Simulation summary

## Ni2PdSn4 (R-3m), (0001)-oriented surface, slab thickness = 8.9 Å
PBEsol+DMFT results
largest lasting moment of a d shell in the paramagnet: 0.049 μB
largest instantaneous moment of a d shell: 0.977 μB
mass enhancement of the quasiparticles: 1.111

## Al2Fe25 (R-3m), far pair
DFT (LDA) results
density of states within about 0.4 eV of the Fermi level: 1.607 states/eV per atom
spin polarisation near the Fermi level: -14.48 %
net spin moment of the cell: 56.68 μB
largest spin moment on one atom: 2.289 μB

## BaNiO5Y2 (Immm), (100)-oriented surface, slab thickness = 7.5 Å
hybrid DFT (HSE06) results
remark: not the ground state
electron affinity: 1.40 eV

## As3Ca2CuPd4 (P-4m2), neutral Ca antisite on the Pd site (site 2 of 3), 30-atom host supercell
HISS results
density of states within about 0.4 eV of the Fermi level: 0.273 states/eV per atom

## ordered Hf0.5Zr0.5O2 (P4/nbm)
TM results
remark: doubtful: it includes the strain energy of another functional's geometry
energy of mixing from ZrO2 and HfO2 in the P4/nbm structure: 3.704 meV/atom

## ordered Ba0.5Sr0.5, (001) thin film, ~10 Å thick, outermost Ba replaced by Ca
DFT (r2SCAN) results
work function: 2.68 eV

## SnPb4Si (Cm)
SevenNet-l3i5 (machine-learned potential) results
remark: doubtful: it relaxed to a cell whose proportions differ from the given one's by over 8%
bulk modulus: 32 GPa

## Fe7Ni2Pt3 (P2/m), neutral vacant Ni site, 24-atom host supercell, chemical potentials taken from the elemental phases
N12 results
remark: doubtful: it includes the strain energy of another functional's geometry
formation energy: 2.20 eV

## Pd2ZnSi2 (C2/m)
DFT (r2SCAN) results
density of states within about 0.4 eV of the Fermi level: 0.286 states/eV per atom
shear modulus (Hill average): 51.66 GPa
Young's modulus (Hill average): 137.1 GPa
Poisson's ratio (Hill average): 0.327
longitudinal speed of sound in a polycrystal: 5.380 km/s
transverse speed of sound in a polycrystal: 2.727 km/s

## InSbTe3 (Pnma)
BEEF-vdW results
mean electron effective mass: 0.28 electron masses

## Ag2Si2Zr (Fmmm)
optPBE-vdW results
density of states within about 0.4 eV of the Fermi level: 0.360 states/eV per atom

## NbNi2Sn (Fm-3m)
r2SCAN+rVV10 results
volume: 14.4 Å³ per atom
observed: volume = 14.58 Å³/atom (diffraction)